Calculated properties

KBa3Sn3Cl13 [R3]; DFT (r2SCAN); atomic volume: 33.1 Å³/atom
KNiInF₆ [P3̄1c]; r²SCAN+U; atomic volume: 16.2 Å³/atom
Re2TeSe3 [P-1]; r²SCAN+rVV10; atomic volume: 22.2 Å³/atom
Cs2S [Pbca]; DFT (r2SCAN); atomic volume: 42.0 Å³/atom; vs lab value: Cs2S (Pnma): volume 39.93 Å³/atom (diffraction)